trigonal ordered In0.5Ga0.5P0.5Sb0.5 (P3m1), Hg replacing In, on 1 of 9 sublattice sites by GGA-PBEsol -> lattice parameter along the a axis 4.163 Å, cell length c 7.123 Å, ⟨dNN⟩ (dopant site, 4-fold coordination) 2.665 Å, change in cell volume per atom -0.958 %
α-V2O5 (Pmmn) by GGA-PBEsol -> lattice parameter along the a axis 3.540 Å, lattice constant b 11.53 Å, cell length c 4.333 Å, density 3.414 g/cm^3, ⟨dNN⟩ 1.692 Å, minimum nearest-neighbour distance 1.583 Å [expt.: a = 11.512, b = 4.371, c = 3.564 Å (alpha, orthorhombic layered, Pmnm setting, X-ray diffraction, on the paper's own axes), density = 3.35 g/cm³ (orthorhombic, theoretical density)]